Ba5SrO6 (C2/m)
functional: DFT (PBEsol)
volume per atom: 20 Å3/atom

Rh3AsSe7 (R3)
functional: r2SCAN+rVV10
volume per atom: 19 Å3/atom

YMgCo2Ni2 (Imm2)
functional: DFT (r2SCAN)
volume per atom: 14 Å3/atom

Li2GeS3 (P61)
functional: DFT (r2SCAN)
volume per atom: 20 Å3/atom

Lu17Al6WO36 (P1)
functional: DFT (r2SCAN)
volume per atom: 12 Å3/atom

Zn16Ti16O47Se (P1)
functional: r2SCANh
volume per atom: 10 Å3/atom

BaMg2Sb2 (P-3m1)
functional: DFT (r2SCAN)
volume per atom: 33 Å3/atom
experiment: volume = 31.92 Å³/atom (diffraction)

Co21Ge2B6 (Fm-3m)
functional: DFT (r2SCAN)
volume per atom: 10 Å3/atom

RhV2S4 (C2/m)
functional: r2SCAN+rVV10
volume per atom: 16 Å3/atom

PtGe32Si31 (P-43m)
functional: DFT (r2SCAN)
volume per atom: 21 Å3/atom

CuCdAlS3 (C2221)
functional: r2SCAN+rVV10
volume per atom: 20 Å3/atom

Sc3IrO6 (R-3)
functional: hybrid DFT (HSE06)
volume per atom: 12 Å3/atom

La2ScSi2 (P4/mbm)
functional: DFT (r2SCAN)
volume per atom: 26 Å3/atom

Ta3Cu2N (P4132)
functional: DFT (r2SCAN)
volume per atom: 14 Å3/atom

Hf4Ir2In5 (Pbam)
functional: DFT (r2SCAN)
volume per atom: 21 Å3/atom

Ti3CrCo2 (P-3m1), non-spin-polarized
functional: r2SCAN+rVV10
volume per atom: 13 Å3/atom